First-principles data

| crystal | space group | method | volume [A^3/atom] | experimental value |
|---|---|---|---|---|
| Ag2AlBO4 | No. 82 | r2SCAN meta-GGA | 10.9 | - |
| hexagonal FeInO3 | - | r²SCAN+U | 11.8 | volume = 11.67 Å³/atom (296 K, diffraction) |
| Hf3Co | No. 63 | r2SCAN meta-GGA | 19.2 | - |
| Zr31NbGa16 | No. 42 | r2SCAN meta-GGA | 20.2 | - |
| Ba2Pt2In | No. 15 | r²SCAN+rVV10 | 27.1 | - |
| orthorhombic CdP2 | - | r2SCAN meta-GGA | 23.4 | volume = 23.07 Å³/atom (diffraction) |
| TiTaC | P3m1 | r2SCAN meta-GGA | 13.4 | - |
| CuBeGaSe3 | Cm | HSE06 hybrid DFT | 20.3 | - |
| ThOs4B4 | No. 86 | r2SCAN meta-GGA | 12.8 | - |
| GeMoO4 | No. 109 | HSE06 hybrid DFT | 10.3 | - |
| AlGeSe3 | R-3 | r²SCAN+rVV10 | 23.2 | - |
| BaIn2Sb4 | No. 62 | r²SCAN+rVV10 | 32.6 | - |
| Nb2Te | No. 129 | r²SCAN+rVV10 | 21.6 | - |
| Mg5Au4Ge | No. 12 | r2SCAN meta-GGA | 17.7 | - |
| Mn3Pd7 | C2/m | r2SCAN meta-GGA | 14.9 | - |
| Na8Al6Si6O25 | R3 | r2SCAN meta-GGA | 15.3 | - |